Calculated properties

Compound & Symmetry & System & lab value & Functional & Remark & Result \\
\hline
(11$\bar{2}$0)-oriented Sn$_{2}$Si$_{7}$C surface & R3m & 7.7 Å thin film & - & rev-vdW-DF2 & - & electron work function 4.68 eV \\
NbIr2 & I41/amd & - & - & r2SCAN meta-GGA & - & calculated energy gap 0.00 eV \\
NiRu$_{2}$Y$_{3}$ & P4/mmm & - & - & r²SCAN+rVV10 & - & electronic density of states near the Fermi level (within about 0.2 eV) 0.366 states/eV per atom \\
Ga$_{4}$Ti$_{2}$Ca & I4/mmm & neutral missing Ti atom (VTi), 28-atom simulation cell & - & r²SCAN+rVV10 & - & electronic density of states near the Fermi level (within about 0.4 eV) 0.717 states/eV per atom \\
Zn$_{4}$Cd$_{2}$S$_{3}$Se$_{3}$ & Pm & - & - & r2SCAN meta-GGA & - & unit-cell edge length a 6.987 angstrom; b 3.987 angstrom; c-axis lattice parameter 9.891 angstrom \\
(010)-oriented ordered Ga$_{0.8}$Al$_{0.2}$As surface & Cm & 4.0 Å thin film & - & DFT-LDA & - & ionisation energy 5.42 eV \\
CoTi$_{6}$Sb$_{2}$ & P$\bar{6}$2m & neutral antisite Sb on the Ti sublattice (SbTi) (14-fold site), relative to the pure elements, supercell of 27 atoms & - & r2SCAN meta-GGA & - & formation enthalpy 0.74 eV \\
AgK$_{2}$Fr$_{3}$Sb$_{2}$ & R$\bar{3}$m & Sn atom occupying a Sb lattice site (SnSb), sublattice concentration 1/8 & - & DD-r²SCANH & - & net spin magnetisation per cell 1 μ_B; largest atomic spin magnetic moment 0.255 μ_B \\
ordered WS$_{1.5}$Se$_{0.5}$ & P2$_{1}$/m & sheet, 1-layer & - & HSE06@PBE & doubtful & electron affinity χ 3.65 eV \\
Al$_{2}$Ta$_{4}$CN & P$\bar{3}$m1 & neutral native N interstitial (N$_{i}$), relative to the pure elements, supercell of 32 atoms & - & HSE06 hybrid DFT & doubtful: it includes the strain energy of another functional's geometry & formation enthalpy -1.17 eV \\
MgTl2SnS4 & I-42m & neutral S interstitial, 32-atom cell, from the pure elements & - & HSE06 hybrid DFT & doubtful: it includes the strain energy of another functional's geometry & formation enthalpy 1.22 eV \\
Zr2S3 & P-31c & neutral Zr interstitial, 40-atom cell, Zr-rich & - & MACE-MPA-0 (machine-learned potential) & - & formation enthalpy -1.24 eV \\
(100)-oriented GaZn$_{2}$PN$_{4}$ surface & I$\bar{4}$ & 8.9 Å thin film & - & HSEsol & - & calculated energy gap 1.80 eV \\
ZrNbW4 & F-43m & Hf substituting for W, 1 in 16 & - & DFT-LDA & doubtful: it includes the strain energy of another functional's geometry & substitution energy 0.21 eV \\
VMoTiO$_{6}$ & P4$_{2}$nm & - & - & r2SCAN meta-GGA & - & unit-cell edge length a 4.684 angstrom; c-axis lattice parameter 8.483 angstrom; mass density 5.188 g cm⁻³; mean nearest-neighbour (NN) spacing 1.917 angstrom; closest atom–atom distance 1.860 angstrom \\
(010)-oriented ordered In$_{0.2}$Ga$_{0.8}$As$_{0.8}$Sb$_{0.2}$ surface & Imm2 & 8.3 Å thin film & - & HSE12 & - & calculated minimum vertical band gap 1.615 eV \\
Te4Bi3AsCl4 & Cm & - & - & PET-MAD-S 1.6+D3(BJ) (machine-learned potential) & - & bulk modulus B 21 GPa \\
(100)-oriented NiPt$_{4}$Co$_{3}$ surface & I4/mmm & 3.8 Å thin film & - & DFT (PBEsol) & - & surface energy γ 2.51 J m-2 \\
Pb3SnTe4 & R-3m & I substituting for Te (next to 3 Pb and 3 Sn), 1 in 16 & - & DFT-LDA & doubtful: it includes the strain energy of another functional's geometry & substitution energy -0.27 eV \\
V$_{2}$ZrCaO$_{8}$ & I$\bar{4}$m2 & - & - & DFT (PBEsol) & - & bulk modulus B 144 GPa \\
(110)-oriented Cu$_{5}$YLa$_{4}$ surface & P4/mmm & 7.5 Å thin film & - & PET-OMat-S (machine-learned potential) & doubtful: the cells may differ in a second way, such as a distortion that only some of them made, so their differences needn't come from the stated change & surface energy γ 0.75 J m-2 \\
NiPdSi & P-62m & - & - & DFT (PBEsol) & doubtful: the cell and its end members may not have kept one structure & excess enthalpy over a mechanical mixture of P$\bar{6}$2m Pd$_{2}$Si and P$\bar{6}$2m Ni$_{2}$Si 109.7 meV/atom \\
Mn$_{2}$WTa$_{3}$ & - & (101) film, slab thickness ca. 12 Å, Miller indices {310} in the underlying cubic lattice, Cr substitution at the outermost Mn positions & - & DFT (PBEsol) & - & mean nearest-neighbour (NN) spacing 2.616 angstrom; distance between the outermost atomic planes 10.57 angstrom; substituent–host NN distance in the slab 2.589 angstrom \\
Ca2MgPAs & Cmc21 & (100) surface, 8.4 Å film & - & HISS & - & calculated energy gap 1.39 eV \\
(100)-oriented bismuth orthoborate surface & P2$_{1}$/c & 12.4 Å thin film & - & DFT (PBEsol) & - & surface energy γ 0.25 J m-2 \\
stannite CdCu$_{2}$SiTe$_{4}$ & - & Se atom occupying a Cu lattice site (SeCu), sublattice concentration 1/8 & - & revPBE0 & doubtful & calculated widest gap in the density of states around E$_{F}$ 1.351 eV; calculated energy of the lowest unoccupied state relative to the highest occupied state 1.351 eV \\
(11$\bar{2}$0)-oriented Cu$_{2}$AuLa surface & R3m & 8.6 Å thin film & - & optPBE-vdW & - & electronic density of states near the Fermi level (within about 0.2 eV) 0.611 states/eV per atom \\
Li2PtH6 & Fm-3m & - & a = 6.768 Å (295 K, powder X-ray diffraction) & HSE06 hybrid DFT & - & unit-cell edge length a 6.676 angstrom; mass density 4.799 g cm⁻³; mean nearest-neighbour (NN) spacing 1.792 angstrom; closest atom–atom distance 1.629 angstrom \\
HgFeC4N4S4 & I-4 & neutral C-on-N antisite, 28-atom cell & - & OFR2 & - & electronic density of states near the Fermi level (within about 0.4 eV) 0.182 states/eV per atom; spin polarization near E$_{F}$ -96.38 %; net spin magnetisation per cell 8.999 μ_B; largest atomic spin magnetic moment 3.513 μ_B \\
(110)-oriented Co$_{2}$Ir$_{3}$W surface & C2/m & 7.6 Å thin film & - & DFT (PBEsol) & - & calculated energy gap 0.00 eV \\
SnPb$_{2}$S$_{2}$Se & P1 & neutral native Sn interstitial (Sn$_{i}$), relative to the pure elements, supercell of 36 atoms & - & HSE06 hybrid DFT & - & formation enthalpy 1.78 eV \\
(001)-oriented Rh$_{8}$Nb surface & I4/mmm & 3.8 Å thin film & - & r2SCAN meta-GGA & - & surface energy γ 2.66 J m-2 \\